BaRuPtO6 (space group P312) | PBEsol | atomic volume 14.8 Å³/atom
C6H4ClAs3 (space group P-1, triclinic) | rVV10 | atomic volume 14.9 Å³/atom
Ga2AgCuSe4 (space group C2, monoclinic) | r2SCAN | atomic volume 23.3 Å³/atom
MoHgBa2O6 (space group I4/m, tetragonal) | r2SCAN | atomic volume 15.0 Å³/atom
2H-silver aluminate, +2.4% biaxial strain parallel to (11-20) | r2SCAN | atomic volume 11.4 Å³/atom; vs experimental value: unstrained AgAlO2 (P63/mmc): volume 11.09 Å³/atom (diffraction)
AlCoCl6 (space group C2/m, monoclinic) | rev-vdW-DF2 | atomic volume 21.0 Å³/atom
Zr4BN3 (space group Pm-3m, cubic) | PET-OMat-S (machine-learned potential) | atomic volume 12.7 Å³/atom
Al3CuAg2 (space group P4/mmm, tetragonal) | optB88-vdW | atomic volume 16.1 Å³/atom
InAlPAs (space group Pmm2) | MACE-MPA-0 (machine-learned potential) | atomic volume 24.8 Å³/atom
Zn5Cd3Se4Te4 (space group R3m, rhombohedral), -0.75% uniaxial deformation along [0001] | PBEsol | atomic volume 27.2 Å³/atom
BiLaMg2O6 (space group R3, rhombohedral), R3 chemical order, 25% hetero-pairs | HSE06 | atomic volume 12.5 Å³/atom
Al3BN2P2 (space group P3m1, trigonal) | LAK | atomic volume 13.2 Å³/atom